Simulation summary

SnGeO4 (Cmmm), +3% biaxial strain in the (001) plane by SevenNet-l3i5 (machine-learned potential) (remark: without LO-TO splitting) -> highest phonon wavenumber at q = 0 (without LO–TO splitting) 707 1/cm
nitratine (NaNO3) (R-3c), +2.4% biaxial strain in the (0001) plane, other dimensions held by PBEsol (remark: without LO-TO splitting) -> highest phonon wavenumber at q = 0 (without LO–TO splitting) 1402 1/cm [lab value: NaNO3 (R-3c): highest zone-centre phonon 1384 cm⁻¹ (powder, film, micro-Raman)]
PtInAl (F-43m, #216), +3.6% biaxial strain in the (001) plane by PBEsol (remark: without LO-TO splitting) -> highest phonon wavenumber at q = 0 (without LO–TO splitting) 245 1/cm
Nb3Ni3SnGeSi2 (Pm, #6) by PET-OMat-S (machine-learned potential) (remark: without LO-TO splitting) -> highest phonon wavenumber at q = 0 (without LO–TO splitting) 455 1/cm
Zn2SSe (P3m1) by r2SCAN+D3(BJ) (remark: without LO-TO splitting) -> highest phonon wavenumber at q = 0 (without LO–TO splitting) 339 1/cm
rutile TiO2 (P4_2/mnm, #136), +2.25% biaxial strain in the (001) plane by PBE (remark: without LO-TO splitting) -> highest phonon wavenumber at q = 0 (without LO–TO splitting) 732 1/cm [lab value: unstrained TiO2 (rutile, P42/mnm): highest zone-centre phonon 826 cm⁻¹ (Raman-active B2g mode)]
CsTlOs4O12 (I-4m2, #119) by SevenNet-0 (machine-learned potential) (remark: doubtful; without LO-TO splitting) -> highest phonon wavenumber at q = 0 (without LO–TO splitting) 664 1/cm
Pd2CrNiO4 (P2/m) by SevenNet-0 (machine-learned potential) (remark: without LO-TO splitting) -> highest phonon wavenumber at q = 0 (without LO–TO splitting) 555 1/cm
SrBaZr2O6 (P4/mmm, #123) by PBE (remark: without LO-TO splitting) -> highest phonon wavenumber at q = 0 (without LO–TO splitting) 763 1/cm
Pb2SSe (R-3m, #166) by MACE-MPA-0 (machine-learned potential) (remark: without LO-TO splitting) -> highest phonon wavenumber at q = 0 (without LO–TO splitting) 179 1/cm
ZrPtGe (F-43m, #216) by LDA (remark: without LO-TO splitting) -> highest phonon wavenumber at q = 0 (without LO–TO splitting) 217 1/cm
GaN, at 5 GPa by GFN1-xTB (tight binding) (remark: without LO-TO splitting) -> highest phonon wavenumber at q = 0 (without LO–TO splitting) 494 1/cm [lab value: GaN (P63mc) at ambient pressure: highest zone-centre phonon 692 cm⁻¹ (300 K, inelastic x-ray scattering)]
CdPSe3, 2D sheet by r²SCAN (remark: doubtful; without LO-TO splitting) -> highest phonon wavenumber at q = 0 (without LO–TO splitting) 465 1/cm
ScGaP2 (R-3m, #166) by PET-MAD-S 1.6 (machine-learned potential) (remark: without LO-TO splitting) -> highest phonon wavenumber at q = 0 (without LO–TO splitting) 334 1/cm
GaBP2 (R3m, #160), +0.8% biaxial strain in the (0001) plane by PET-OMat-S (machine-learned potential) (remark: without LO-TO splitting) -> highest phonon wavenumber at q = 0 (without LO–TO splitting) 711 1/cm
WMoO6 (P2_1, #4) by PET-MAD-S 1.6 (machine-learned potential) (remark: without LO-TO splitting) -> highest phonon wavenumber at q = 0 (without LO–TO splitting) 988 1/cm
Ca2H3AsO6 (P-62m) by SevenNet-0 (machine-learned potential) (remark: without LO-TO splitting) -> highest phonon wavenumber at q = 0 (without LO–TO splitting) 3759 1/cm
ZnGaAlSe4 (I-4, #82), at 2 GPa by PBEsol (remark: without LO-TO splitting) -> highest phonon wavenumber at q = 0 (without LO–TO splitting) 380 1/cm
ScZnInC2 (P-4m2, #115) by MACE-MPA-0 (machine-learned potential) (remark: without LO-TO splitting) -> highest phonon wavenumber at q = 0 (without LO–TO splitting) 486 1/cm
LaSi2 (P6/mmm, #191) by PET-OMat-S (machine-learned potential) (remark: without LO-TO splitting) -> highest phonon wavenumber at q = 0 (without LO–TO splitting) 380 1/cm
Pb2CdSeTe2 (I4mm, #107) by PET-MAD-S 1.6 (machine-learned potential) (remark: without LO-TO splitting) -> highest phonon wavenumber at q = 0 (without LO–TO splitting) 126 1/cm
InBN2 (R3m, #160), at 2 GPa by PBE (remark: without LO-TO splitting) -> highest phonon wavenumber at q = 0 (without LO–TO splitting) 1146 1/cm
LuScSi2O7 (C2, #5) by SevenNet-0+D3(BJ) (machine-learned potential) (remark: without LO-TO splitting) -> highest phonon wavenumber at q = 0 (without LO–TO splitting) 1081 1/cm
Sc3In2N5 (R-3m), +0.75% biaxial strain in the (0001) plane by PBE (remark: without LO-TO splitting) -> highest phonon wavenumber at q = 0 (without LO–TO splitting) 595 1/cm
LiO4Cl (Cmcm, #63) by MACE-MPA-0 (machine-learned potential) (remark: without LO-TO splitting) -> highest phonon wavenumber at q = 0 (without LO–TO splitting) 1046 1/cm
Cs2Pb2Br3I3 (Pmmm, #47) by SevenNet-0 (machine-learned potential) (remark: without LO-TO splitting) -> highest phonon wavenumber at q = 0 (without LO–TO splitting) 103 1/cm
GeSi3 (P3m1, #156) by PET-OMat-S (machine-learned potential) (remark: without LO-TO splitting) -> highest phonon wavenumber at q = 0 (without LO–TO splitting) 483 1/cm [lab value: Si0.75Ge0.25 (diamond-type random alloy, Fd-3m): highest zone-centre phonon 502 cm⁻¹ (film, 300 K, Raman scattering)]
Y2PF3 (Cmmm, #65), at 2 GPa by PBEsol (remark: without LO-TO splitting) -> highest phonon wavenumber at q = 0 (without LO–TO splitting) 535 1/cm
K2PtSeS (Pmmm, #47), -1.6% biaxial strain in the (001) plane by LDA (remark: without LO-TO splitting) -> highest phonon wavenumber at q = 0 (without LO–TO splitting) 354 1/cm
hcp Co (P63/mmc), +1.6% biaxial strain in the (0001) plane, other dimensions held by MEAM (force field) (remark: without LO-TO splitting) -> highest phonon wavenumber at q = 0 (without LO–TO splitting) 256 1/cm
TeO3 (R-3c, #167), at 15 GPa by PBE (remark: without LO-TO splitting) -> highest phonon wavenumber at q = 0 (without LO–TO splitting) 829 1/cm
Pb6ZnSe7 (R-3m) by MACE-MPA-0 (machine-learned potential) (remark: without LO-TO splitting) -> highest phonon wavenumber at q = 0 (without LO–TO splitting) 175 1/cm